DFT results

Within r2SCAN+rVV10, Cs2Mg3Te4 (Ibam) is found to have a theoretical density of 4.19 g cm⁻³, a decomposition energy (negative if stable) of -55 meV atom⁻¹ and an E_coh of 3.12 eV/atom.
The (10-11) face of rhombohedral Ag3Zn2SbO6 (R-3c, #167) was studied in DFT (r2SCAN) (remark: may be polar), where its surface energy σ equals 1.13 J/m².
tetragonal AgMg2GaTe4 (I-42m, #121) was studied in HSE06 with independent particles, at long wavelengths, where its long-wavelength birefringence in the independent-particle approximation with HSE06 bands equals 0.035 and its long-wavelength refractive index (HSE06-IPA) equals 2.51.
Ruddlesden-Popper Sr2CoO4 was studied in DFT (r2SCAN) (remark: the magnetic order is undecided), where its largest site-resolved magnetic moment equals 1.69 μB, its magnetization equals 0.26 T, its abs(P(E_F)) equals 66 % and its energy change from FM to the most stable non-FM ordering equals 0.0 meV per magnetic atom.
orthorhombic CaTeO4 (Pbcn, #60) was studied in r2SCANh, where its optical permittivity ε_opt equals 3.13, its min ω_opt(Γ) equals 62 cm⁻¹ and its frequency of the highest optical mode at the Γ point (LO–TO splitting included) equals 823 cm⁻¹.
rhombohedral CaRh3Ge7 (R-3c, #167) was studied in r2SCAN+rVV10, where its formation enthalpy equals -0.49 eV/atom.
orthorhombic CuHgTeI (Pna21, #33) was studied in an optimally tuned hybrid with spin-orbit coupling, where its theoretical bandgap energy equals 1.63 eV.
rhombohedral Bi3Te4 (R-3m, #166) was studied in isotropic Eliashberg theory in PBEsol, where its superconducting critical temperature T_c from the isotropic Eliashberg equations equals 1.5 K.
orthorhombic Na2UTeO7 (Ama2, #40) (temperature: 900, carriers: electrons, doping: 19) was studied in r2SCAN's bands with HSE06's correction to the gap (with spin-orbit coupling), where its theoretical electronic band gap E_g with SOC included equals 3.66 eV.
Within anisotropic Eliashberg theory in r2SCAN, monoclinic Sc5O7 (C2/m, #12) is found to have a T_c (anisotropic Eliashberg, r2SCAN) of 1.5 K.
Within HSE06+D3, MgGeO3 ilmenite is found to have a theoretical bandgap energy of 6.25 eV. Experiment gives MgGeO3 (Pbca) an optical gap of 5.68 eV (polycrystal, 295 K, diffuse reflectance).
tetragonal Ba4Mg (I4/mmm, #139) was studied in DFT (PBEsol), where its magnetic moment per atom equals 0.00 μ_B/atom.
Within HSE06, with r2SCAN's spin-orbit correction, tetragonal Ag2MgGeTe4 (I-42m, #121) is found to have a theoretical band gap energy E_g of the photodiode material of 0.62 eV.
Within DFT (r2SCAN), orthorhombic Sc2SnTe (Cmcm, #63) is found to have a volume of 24.6 Å^3/atom.
hexagonal Ti5ZnGa3 (P63/mcm, #193) was studied in DFT (r2SCAN), where its magnetic moment per atom equals 0.00 μ_B/atom.
Within the Boltzmann equation for a metal (r2SCAN, scaled by Ziman's formula, with PBEsol's spin-orbit correction), rock salt HfN (Fm-3m, #225) (spin-orbit: if heavy) is found to have a phonon-limited resistivity at 77 K from the Ziman formula (r2SCAN, including any spin-orbit correction) of 2.36 uOhm cm.
Rb2V3O8 (P4bm) was studied in DFT (r2SCAN), where its formation enthalpy equals -2.59 eV/atom.
trigonal Mn4Nb2O9 (P-3c1, #165) was studied in hybrid DFT (HSE06), where its κ-weighted median phonon MFP (HSE06, BTE, 300 K) equals 26.4 nm, its 4-phonon scattering normalised by total scattering for heat-transporting modes at 300 K (phonon Boltzmann equation, HSE06 hybrid DFT) equals 10.5 % and its ratio of polycrystalline to single-crystal lattice thermal conductivity for 50 nm grains at 300 K in HSE06 equals 67.7 %.
Within r2SCAN, from the Fermi surface, Sr4MgIn3 (Im-3m) is found to have a directionally averaged Drude plasma energy of 3.39 eV.
Within G0W0 with spin-orbit coupling, orthorhombic K2Zn3SiAs4 (C222, #21) is found to have a theoretical bandgap energy of 1.17 eV.
Ti(CO3)2 (Pa-3) was studied in hybrid DFT (HSE06), where its magnetic moment per atom equals 0.00 μ_B/atom.
Zr3Mn4Si4 (Immm) was studied in r2SCAN, with independent particles, where its film extinction coefficient at 365 nm equals 2.45 and its refractive index n of the film at 365 nm equals 2.79.
Within the Bethe-Salpeter equation for an X-ray absorption spectrum (on r2SCAN's bands), tetragonal ordered InAs0.5P0.5 (P-4m2, #115) is found to have a BSE absorption cross-section at the first P K-edge peak of 0.28 Mb.
tetragonal MnFe2Co3 (P4/mmm, #123) was studied in DFT (r2SCAN), where its imaginary part of the interband dielectric function averaged over 800–2500 nm equals 26.8, its average C_abs/V of a small sphere in water (λ = 700–1350 nm) equals 4.7 μm² per μm³ and its average C_abs/V of a small sphere in water (λ = 400–700 nm) equals 11.6 μm² per μm³.